Computed values

Within r2SCAN+D3(BJ), BiSnPS₆ [R3] (+3% biaxial strain parallel to (0001)) is found to have a lattice parameter a of 6.439 Å, a unit-cell parameter c of 16.82 Å, a mass density of 4.545 g/cm³, an average nearest-neighbor distance of 2.364 Å, a minimum distance from S to its nearest neighbors of 2.257 Å and a longest S bond length in the first coordination shell of 2.288 Å.
Within DFT-r2SCAN, ZrIrCo [Imma] is found to have a lattice parameter a of 4.911 Å, a unit cell dimension b of 5.233 Å, a unit-cell parameter c of 7.051 Å, a mass density of 12.55 g/cm³, an average nearest-neighbor distance of 2.617 Å and a minimum distance from Co to its nearest neighbors of 2.456 Å.
WIr₅Al₄ [P4/mmm] was studied in DFT-r2SCAN, where its lattice parameter a equals 2.922 Å, its unit-cell parameter c equals 16.01 Å, its mass density equals 15.21 g/cm³ and its average nearest-neighbor distance equals 2.593 Å.
Within DFT-HSE06, SrCaS2O8 [R-3] is found to have a lattice parameter a of 4.975 Å, a unit-cell parameter c of 22.00 Å, a mass density of 3.379 g/cm³, an average nearest-neighbor distance of 1.655 Å, a minimum distance from O to its nearest neighbors of 1.466 Å and a longest O bond length in the first coordination shell of 1.467 Å.
Within DFT-r2SCAN, Ti₃HfCN₃ [P4/mmm] (+3% uniaxial strain parallel to [110]) is found to have a lattice parameter a of 4.384 Å, a unit-cell parameter c of 4.351 Å, a mass density of 7.473 g/cm³, an average nearest-neighbor distance of 2.175 Å, a minimum distance from Hf to its nearest neighbors of 2.175 Å and a longest Hf bond length in the first coordination shell of 2.192 Å.
Within DFT-r2SCAN, ordered HgSe₀.₈Te₀.₂ [R3m] (+3% biaxial strain parallel to (0001)) is found to have a lattice parameter a of 4.569 Å, a unit-cell parameter c of 52.93 Å, a mass density of 7.531 g/cm³, an average nearest-neighbor distance of 2.709 Å, a minimum distance from Te to its nearest neighbors of 2.820 Å and a longest Te bond length in the first coordination shell of 2.851 Å.
NbSe2 [P63/mmc] was studied in r2SCAN+D3(BJ), where its lattice parameter a equals 3.469 Å, its unit-cell parameter c equals 24.94 Å, its mass density equals 6.410 g/cm³, its average nearest-neighbor distance equals 2.596 Å, its minimum distance from Nb to its nearest neighbors equals 2.595 Å and its longest Nb bond length in the first coordination shell equals 2.597 Å. Measurements on it find a = 3.44, c = 25.24 Å (4H, phase reported at Nb excess x 0.05-0.17). Measurements on NbSe2 (2H, P63/mmc) find a density of 6.3 g/cm³.
Within DFT-r2SCAN, Fe₃Ir [P6₃/mmc] (-1.5% biaxial strain parallel to (0001)) is found to have a lattice parameter a of 4.989 Å, a unit-cell parameter c of 4.007 Å, a mass density of 13.83 g/cm³, an average nearest-neighbor distance of 2.418 Å, a minimum distance from Ir to its nearest neighbors of 2.495 Å and a longest Ir bond length in the first coordination shell of 2.502 Å.
Ca₂MgNi₄Al₃ [P4̄m2] was studied in DFT-r2SCAN, where its lattice parameter a equals 4.226 Å, its unit-cell parameter c equals 9.635 Å, its mass density equals 4.054 g/cm³ and its average nearest-neighbor distance equals 2.550 Å.
Within DFT-PBEsol, U2Pt2Sn [P4/mbm] is found to have a lattice parameter a of 7.625 Å, a unit-cell parameter c of 3.645 Å, a mass density of 15.44 g/cm³, an average nearest-neighbor distance of 2.842 Å, a minimum distance from U to its nearest neighbors of 2.806 Å and a longest U bond length in the first coordination shell of 2.952 Å.
Within DFT-HSE06, Cu₄ZnCdGe₂S₂Se₆ [Cm] (at a pressure of 3 GPa) is found to have a lattice parameter a of 10.91 Å, a unit cell dimension b of 7.863 Å, a unit-cell parameter c of 7.820 Å, a mass density of 5.518 g/cm³, an average nearest-neighbor distance of 2.315 Å and a minimum distance from Zn to its nearest neighbors of 2.379 Å.
Within DFT-r2SCAN, Ag₅BiO₅ [C2/m] is found to have a lattice parameter a of 11.44 Å, a unit cell dimension b of 4.405 Å, a unit-cell parameter c of 7.112 Å, a mass density of 8.581 g/cm³, an average nearest-neighbor distance of 2.201 Å and a conventional unit-cell parameter β of 116.5 deg.
Within DFT-r2SCAN, delta-AuSn [P63/mmc] (-2% biaxial strain in the (0001) plane) is found to have a lattice parameter a of 4.273 Å, a unit-cell parameter c of 5.679 Å, a mass density of 11.67 g/cm³, an average nearest-neighbor distance of 2.843 Å, a minimum distance from Au to its nearest neighbors of 2.840 Å and a lattice strain Δd/d_0 of the (0001) planes of 1.652 %. In the lab, unstrained AuSn (NiAs type, P63/mmc) shows a = 4.32 Å. In the lab, unstrained AuSn (δ, P63/mmc) shows a density of 11700 kg/m³.
Within DFT-r2SCAN, BaCuBiS₃ [P2₁/m] is found to have a lattice parameter a of 8.713 Å, a unit cell dimension b of 4.056 Å, a unit-cell parameter c of 8.875 Å, a mass density of 5.533 g/cm³, an average nearest-neighbor distance of 2.648 Å and a conventional unit-cell parameter β of 104.4 deg.
NbCr₃Al₂C₂ [P3m1] (-1% biaxial strain parallel to (0001)) was studied in DFT-r2SCAN, where its lattice parameter a equals 2.875 Å, its unit-cell parameter c equals 13.06 Å, its mass density equals 5.806 g/cm³, its average nearest-neighbor distance equals 2.154 Å, its minimum distance from C to its nearest neighbors equals 1.936 Å and its longest C bond length in the first coordination shell equals 2.173 Å.
hexagonal Ce₂O₃ (-3% biaxial strain parallel to (112̄0)) was studied in DFT-PBEsol, where its lattice parameter a equals 3.734 Å, its unit-cell parameter c equals 5.755 Å, its mass density equals 7.622 g/cm³, its average nearest-neighbor distance equals 2.326 Å, its minimum distance from O to its nearest neighbors equals 2.280 Å and its longest O bond length in the first coordination shell equals 2.631 Å. As measured, unstrained Ce2O3 (La2O3 type, P-3m1) has a = 3.889, c = 6.054 Å. As measured, unstrained Ce2O3 (P-3m1) has a density of 6.9 g/cm³ (288 to 298 K).
InSb [Cmcm] (-0.5% biaxial strain parallel to (010)) was studied in DFT-r2SCAN, where its lattice parameter a equals 6.047 Å, its unit cell dimension b equals 6.182 Å, its unit-cell parameter c equals 18.32 Å, its mass density equals 6.883 g/cm³, its average nearest-neighbor distance equals 2.964 Å and its minimum distance from Sb to its nearest neighbors equals 2.855 Å. In experiments on unstrained InSb (F-43m), the density is 5.78 g/cm³ (300 K).
CaAuGa6 [P4/mmm] was studied in DFT-r2SCAN, where its lattice parameter a equals 4.410 Å, its unit-cell parameter c equals 8.032 Å, its mass density equals 6.968 g/cm³, its average nearest-neighbor distance equals 2.651 Å, its minimum distance from Ca to its nearest neighbors equals 3.346 Å and its longest Ca bond length in the first coordination shell equals 3.395 Å.
Within DFT-PBEsol, C15 YCo₂ is found to have a lattice parameter a of 7.042 Å, a mass density of 7.864 g/cm³, an average nearest-neighbor distance of 2.633 Å, a minimum distance from Co to its nearest neighbors of 2.490 Å and a longest Co bond length in the first coordination shell of 2.490 Å. Experiment gives YCo2 (Fd-3m) a = 7.221 Å (MgCu2 type).
Ca₂N₂S [C2/c] (at a pressure of 4 GPa) was studied in DFT-r2SCAN, where its lattice parameter a equals 13.49 Å, its unit cell dimension b equals 3.822 Å, its unit-cell parameter c equals 6.620 Å, its mass density equals 2.829 g/cm³, its average nearest-neighbor distance equals 1.969 Å and its minimum distance from N to its nearest neighbors equals 1.239 Å.
Within DFT-r2SCAN, orthorhombic LaTiO3 [Pnma] (+0.8% uniaxial strain along [001]) is found to have a lattice parameter a of 5.588 Å, a unit cell dimension b of 7.876 Å, a unit-cell parameter c of 5.606 Å, a mass density of 6.320 g/cm³, an average nearest-neighbor distance of 2.103 Å and a minimum distance from O to its nearest neighbors of 2.004 Å. In experiments on LaTiO3 (Pnma), a = 5.619, b = 7.916, c = 5.637 Å (290 K, X-ray diffraction, on the paper's own axes).
Fe₅CoNi [R3m] was studied in DFT-PBEsol (remark: doubtful), where its lattice parameter a equals 2.424 Å, its unit-cell parameter c equals 41.87 Å, its mass density equals 9.277 g/cm³, its average nearest-neighbor distance equals 2.420 Å, its minimum distance from Co to its nearest neighbors equals 2.424 Å and its longest Co bond length in the first coordination shell equals 2.468 Å.
BaVAs2O8 [C2/m] (at 5 GPa) was studied in DFT-r2SCAN, where its lattice parameter a equals 7.883 Å, its unit cell dimension b equals 5.407 Å, its unit-cell parameter c equals 7.541 Å, its mass density equals 4.853 g/cm³, its average nearest-neighbor distance equals 1.788 Å and its minimum distance from O to its nearest neighbors equals 1.664 Å.
Within DFT-HSE06, LiFeBr2I2 [C2] (-0.75% biaxial strain in the (001) plane) is found to have a lattice parameter a of 9.063 Å, a unit cell dimension b of 11.12 Å, a unit-cell parameter c of 6.392 Å, a mass density of 3.379 g/cm³, an average nearest-neighbor distance of 2.454 Å and a minimum distance from I to its nearest neighbors of 2.550 Å.